Computed values

When hexagonal KNbS₂ (potassium niobium sulfide) (space group P6₃/mmc) is calculated with DFT-HSE06, the volume is 20 Å³ per atom. Experiment gives it a volume of 19.65 Å³/atom (diffraction).